Simulation summary

R-Nb2O5 (space group C2/m), temperature: 300
functional: Boltzmann equation in r²SCAN
r2SCAN BTE lattice thermal conductivity at 300 K, averaged over x, y and z: 9.42 W m-1 K-1
smallest principal value of the lattice thermal conductivity tensor at 300 K calculated with the r²SCAN functional: 7.06 W m-1 K-1
κ_L,max/κ_L,min (r2SCAN, 300 K): 1.5
average frequency-normalised phonon broadening at 300 K at the r2SCAN level: 2.6 %
fraction of the phonon thermal conductivity carried by interband tunneling at 300 K (r2SCAN BTE): 4.00 %
lab value: Nb2O5 (amorphous): thermal conductivity 1 W/(m K) (film, 298 K, before heating, picosecond thermoreflectance)

CrNbO4 (space group P2/c)
functional: r²SCAN+U
calculated smallest direct gap: 2.42 eV
calculated E_g (with SOC): 2.24 eV
lab value: CrNbO4 (alloy, P42/mnm): band gap 2.39 eV (UV-vis diffuse reflectance)

Hg2W3MoSe6S2 (space group #164), temperature: 600, bands: hse06
functional: Boltzmann transport at a constant relaxation time (r²SCAN's bands fitted to HSE06's, with spin-orbit coupling)
thermopower of the undoped material at 600 K: -115 μV/K

NaMgScSe3 (space group #160), gap: G0W0
functional: the Bethe-Salpeter equation (on r²SCAN's bands)
BSE binding energy of the lowest singlet exciton: 0.424 eV
energy spacing from the lowest singlet (S_1) to the first bright excitonic state: 36 meV
energy spacing from the lowest singlet exciton (S_1) to the first nondark one: 36 meV
first bright exciton's total oscillator strength: 2.04 per nm³
f_osc (first bright exciton, optimal polarization): 3.1 per nm³

HgS (space group #15), temperature: 900, bands: hse06, carriers: electrons, doping: 19
functional: phonons at Γ and the response to a field (r²SCAN+rVV10)
static dielectric constant ε_s (AMSET input): 19.1
effective polar optical phonon energy ħω_po: 17 meV

BaMn2(AsO4)2 (space group #148)
functional: r²SCAN+U
magnetization M: 0.0 μB per atom

MgGe2Br6 (space group #205)
functional: HSE06
calculated band-gap energy: 4.6 eV

alpha-Zr5Si4
functional: phonons alone in r²SCAN, at 300 K
electron mean free path λ at 300 K (r2SCAN): 3.6 nm

Cu14GaGe (space group #38)
functional: r2SCAN
ΔH_f: 0.0 eV atom⁻¹

CaHf3Pt3CuSn3Sb (space group R3m), temperature: 300
functional: HSE06
largest eigenvalue of the κ_l tensor at 300 K (HSE06 + BTE): 8.07 W m-1 K-1
directionally averaged lattice thermal conductivity κ_L of the isotopically pure crystal at 300 K from the HSE06 phonon BTE: 6.37 W m-1 K-1
HSE06-BTE ratio of four-phonon to total scattering for heat-conducting modes at T = 300 K: 4.5 %
cutoff MFP giving half of the total lattice thermal conductivity at 300 K by the BTE with the HSE06 hybrid functional: 34.6 nm
κ_lat (a axis, 300 K, HSE06 BTE): 8.07 W m-1 K-1
BTE-calculated LTC along the b axis at 300 K using HSE06: 8.07 W m-1 K-1

GaAl4As5 (space group #119), temperature: 300
functional: Boltzmann equation in PET-MAD, on a structure that the potential relaxed and DFT didn't
off-diagonal share of the lattice thermal conductivity at 300 K in an MLIP-based BTE calculation: 0.00 %
fraction of the scattering of heat-carrying phonons arising from four-phonon (4ph) processes at 300 K in a Boltzmann transport calculation with a machine learning interatomic potential (MLIP): 13.0 %
Λ at κ_cum/κ_L = 0.5 (MLP-based phonon BTE, 300 K): 230.8 nm
κ_lat (a axis, 300 K, MLIP-BTE): 46.77 W m-1 K-1
BTE-calculated LTC along the b axis at 300 K using a machine-learning force field (MLFF): 46.77 W m-1 K-1
κ_L along c at 300 K (MLIP-BTE): 33.45 W m-1 K-1

CuTa3O8 (space group #15)
functional: r²SCANh
calculated smallest direct gap: 1.85 eV
calculated E_g (with SOC): 1.70 eV
density: 8.73 g/cc
formation energy ΔE_cp relative to the most competing phases: 35 meV atom⁻¹